First-principles data

## ordered BeS0.5Se0.5 (P-4m2, tetragonal)
HSE06 hybrid DFT results
length of lattice vector a: 3.536 Å
cell parameter along the c axis: 4.998 Å

## Ba2YSnO6 (Fm-3m, cubic), O-site F, 1 in 18
r2SCAN meta-GGA results
length of lattice vector a: 8.535 Å
average distance from the dopant site to its 2 nearest neighbors: 2.274 Å
volumetric strain based on volume per atom: -0.266 %

## Sc4CNSe2 (P2/m, monoclinic)
r2SCAN meta-GGA results
length of lattice vector a: 6.003 Å
lattice parameter b: 3.470 Å
cell parameter along the c axis: 6.395 Å

## ordered CoGe0.625Si0.375 (R3, rhombohedral), Co-site Zn (site 4 of 4), 1 in 16
r2SCAN meta-GGA results
length of lattice vector a: 6.387 Å
cell parameter along the c axis: 15.81 Å
average distance from the dopant site to its 13 nearest neighbors: 2.613 Å
volumetric strain based on volume per atom: 1.740 %

## Sc5PtAu4 (P4/mmm, tetragonal)
r2SCAN meta-GGA results
length of lattice vector a: 3.386 Å
cell parameter along the c axis: 16.60 Å
theoretical density: 10.53 g/cm3
mean nearest-neighbour (NN) spacing: 2.901 Å
min. internuclear distance: 2.861 Å

## FeRh2S4 (I41/amd, tetragonal), S-site Cl, 1 in 16
DFT (PBEsol) results
remark: doubtful
length of lattice vector a: 6.748 Å
cell parameter along the c axis: 9.535 Å
average nearest-neighbor distance at the doped site: 2.136 Å
volumetric strain based on volume per atom: 1.078 %

## Al7P4As3 (R3, rhombohedral), P-site S (site 2 of 2), 1 in 12
r2SCAN meta-GGA results
length of lattice vector a: 10.39 Å
cell parameter along the c axis: 9.628 Å
average distance from the dopant site to its 4 nearest neighbors: 2.446 Å
volumetric strain based on volume per atom: -0.442 %

## FeCo4Ni3B4 (Amm2, orthorhombic), Ni-site Cu (next to 4 B, 6 Co, 1 Fe and 4 Ni), 1 in 9
DFT (PBEsol) results
remark: doubtful
length of lattice vector a: 7.047 Å
lattice parameter b: 4.158 Å
cell parameter along the c axis: 6.946 Å
average distance from the dopant site to its 15 nearest neighbors: 2.453 Å
volumetric strain based on volume per atom: 0.249 %

## Cu2ZnSiSSe3 (Cm, monoclinic), Zn-site Al, 1 in 4
r2SCAN meta-GGA results
length of lattice vector a: 7.691 Å
lattice parameter b: 7.811 Å
cell parameter along the c axis: 6.644 Å
average distance from the dopant site to its 4 nearest neighbors: 2.390 Å
volumetric strain based on volume per atom: 0.836 %

## RuFeIr3 (C2/m)
DFT (PBEsol) results
length of lattice vector a: 9.740 Å
lattice parameter b: 2.694 Å
cell parameter along the c axis: 10.18 Å
theoretical density: 18.28 g/cm3
mean nearest-neighbour (NN) spacing: 2.585 Å
cell angle beta (conventional cell): 93.59 °

## MoRu (C2)
r2SCAN meta-GGA results
length of lattice vector a: 8.281 Å
lattice parameter b: 4.811 Å
cell parameter along the c axis: 5.183 Å
theoretical density: 11.17 g/cm3
mean nearest-neighbour (NN) spacing: 2.632 Å
cell angle beta (conventional cell): 121.7 °

## Zr12N15Br (R3, rhombohedral)
r2SCAN meta-GGA results
length of lattice vector a: 9.959 Å
cell parameter along the c axis: 12.16 Å

## Zr5RuSb3 (P63/mcm), Pb substituting for Sb, 1 in 12
r2SCAN meta-GGA results
length of lattice vector a: 8.699 Å
cell parameter along the c axis: 5.885 Å
average distance from the dopant site to its 13 nearest neighbors: 3.262 Å
volumetric strain based on volume per atom: 0.559 %

## MgTi3C (Pm-3m, cubic), Mg-site Ag, 1 in 7
r2SCAN meta-GGA results
length of lattice vector a: 4.238 Å
average distance from the dopant site to its 12 nearest neighbors: 2.969 Å
volumetric strain based on volume per atom: -0.602 %

## Mg2Si2PAs3 (C2), Ge substituting for P, 1 in 4
r2SCAN meta-GGA results
length of lattice vector a: 12.14 Å
lattice parameter b: 5.931 Å
cell parameter along the c axis: 5.846 Å
average distance from the dopant site to its 4 nearest neighbors: 2.520 Å
volumetric strain based on volume per atom: 1.163 %

## La2NiGeO6 (C2/m)
r2SCAN meta-GGA results
remark: not the ground state
length of lattice vector a: 9.496 Å
lattice parameter b: 5.462 Å
cell parameter along the c axis: 5.546 Å

## BaMgAu2Ga (I-4m2, tetragonal)
r2SCAN meta-GGA results
length of lattice vector a: 4.457 Å
cell parameter along the c axis: 12.09 Å

## ordered Ge0.25Si0.75 (P-4m2, tetragonal), Ge-site As (site 1 of 2), 1 in 12
r2SCAN meta-GGA results
length of lattice vector a: 3.892 Å
cell parameter along the c axis: 16.39 Å
average distance from the dopant site to its 4 nearest neighbors: 2.433 Å
volumetric strain based on volume per atom: -0.197 %

## MoSi2-type Ti2Pd (I4/mmm, tetragonal), Ti-site As, 1 in 18
r2SCAN meta-GGA results
length of lattice vector a: 3.075 Å
cell parameter along the c axis: 10.07 Å
average distance from the dopant site to its 14 nearest neighbors: 2.947 Å
volumetric strain based on volume per atom: -0.354 %

## MnTi3C2As2 (P3m1, trigonal)
r2SCAN meta-GGA results
length of lattice vector a: 3.197 Å
cell parameter along the c axis: 11.55 Å

## InAl7P6As2 (Cm), S substituting for As (site 1 of 2), 1 in 4
r2SCAN meta-GGA results
length of lattice vector a: 25.64 Å
lattice parameter b: 3.926 Å
cell parameter along the c axis: 6.833 Å
average distance from the dopant site to its 4 nearest neighbors: 2.443 Å
volumetric strain based on volume per atom: -1.147 %

## MnIr4Ga3 (I4/mmm, tetragonal)
r2SCAN meta-GGA results
length of lattice vector a: 4.278 Å
cell parameter along the c axis: 12.11 Å

## CuSiO3 (Pmma, orthorhombic)
rVV10 results
remark: not the ground state
length of lattice vector a: 8.701 Å
lattice parameter b: 2.875 Å
cell parameter along the c axis: 4.713 Å
experiment: a = 8.774, b = 2.833, c = 4.636 Å (orthorhombic, CuGeO3 type, powder, standard setting, X-ray diffraction, on the paper's own axes)

## Nb2CuZn3 (P63/mmc, hexagonal)
r2SCAN meta-GGA results
length of lattice vector a: 5.030 Å
cell parameter along the c axis: 7.907 Å

## TaW3S4Se4 (Pm, monoclinic), W-site Nb (site 3 of 3), 1 in 6
r2SCAN+D3(BJ) results
length of lattice vector a: 5.705 Å
lattice parameter b: 3.299 Å
cell parameter along the c axis: 12.68 Å
average distance from the dopant site to its 6 nearest neighbors: 2.510 Å
volumetric strain based on volume per atom: 1.030 %

## BaBr2 (P31m, trigonal), Ba-site Cs (site 1 of 2), 1 in 9
r2SCAN meta-GGA results
length of lattice vector a: 8.589 Å
cell parameter along the c axis: 4.929 Å
average distance from the dopant site to its 9 nearest neighbors: 3.524 Å
volumetric strain based on volume per atom: 2.203 %

## In3AsSb2 (P1, triclinic), In-site Ga (next to 3 As, 2 In and 1 Sb), 1 in 18
DFT (PBEsol) results
length of lattice vector a: 4.309 Å
lattice parameter b: 4.319 Å
cell parameter along the c axis: 8.503 Å
average distance from the dopant site to its 6 nearest neighbors: 2.839 Å
volumetric strain based on volume per atom: -0.250 %

## Na2CaGeCl6 (R3), Se substituting for Cl (site 1 of 2), 1 in 24
HSE06 hybrid DFT results
length of lattice vector a: 6.981 Å
cell parameter along the c axis: 18.61 Å
average distance from the dopant site to its 4 nearest neighbors: 2.791 Å
volumetric strain based on volume per atom: -0.078 %

## hexagonal MnFeP (P-62m, hexagonal)
r2SCAN meta-GGA results
length of lattice vector a: 6.105 Å
cell parameter along the c axis: 3.204 Å

## GeSSe (P21/c)
rev-vdW-DF2 results
length of lattice vector a: 6.182 Å
lattice parameter b: 8.364 Å
cell parameter along the c axis: 6.025 Å
theoretical density: 3.980 g/cm3
mean nearest-neighbour (NN) spacing: 2.300 Å
cell angle beta (conventional cell): 100.3 °
experiment: GeSSe (α): density = 4 g/cm³

## Ir3Rh5 (Pmm2)
r2SCAN meta-GGA results
length of lattice vector a: 2.698 Å
lattice parameter b: 5.400 Å
cell parameter along the c axis: 7.633 Å

## CsCuBi2S4 (Cmcm, orthorhombic), S-site Cl (next to 2 Cu), 12.5% Cl
r2SCAN meta-GGA results
length of lattice vector a: 4.104 Å
lattice parameter b: 14.52 Å
cell parameter along the c axis: 14.78 Å
average distance from the dopant site to its 2 nearest neighbors: 2.541 Å
volumetric strain based on volume per atom: 5.134 %